Simulation summary

Crystal  Symmetry  Case  Functional  Remark  Mean atomic volume [Å3/atom]  experiment
monoclinic gallium phosphate  C2/m  -  CHGNet 0.3.0+D3(BJ) (machine-learned potential)  -  11  GaPO4 (P3121): volume = 12.74 Å³/atom (293 K, diffraction)
trigonal Mg2Ga2O2Se3  P-3m1  -  optPBE-vdW  -  19  -
cubic PuSn  Fm-3m  -  LDA  not the ground state  29  -
rhombohedral BaLi4P2  R-3m  -  PBEsol  -  19  -
rhombohedral Cd2SiGeO6  R-3  R-3 configuration, 0% heteroatomic pairs  HSE06  -  11  -
orthorhombic TaFeIrNi  Pmmm  -  PET-OMat-S (machine-learned potential)  -  13  -
orthorhombic TaW3S4Se4  Imm2  (010) plane strained biaxially by -1.6%  r²SCAN+D3(BJ)  -  19  -
trigonal HfZrFe4  P-3m1  -  r2SCAN  -  15  -
PbS  Pm-3m  at 3 GPa  HSE06  -  23  PbS (Fm-3m) at ambient pressure: volume = 25.86 Å³/atom (120 K, diffraction)
HfIr  P4/mmm  -  PBEsol  -  17  -
Ca3Ag2In  P4/mmm  -  r2SCAN  -  26  -
orthorhombic Co3CuPtNi3  Fmmm  -  EAM (force field)  -  11  -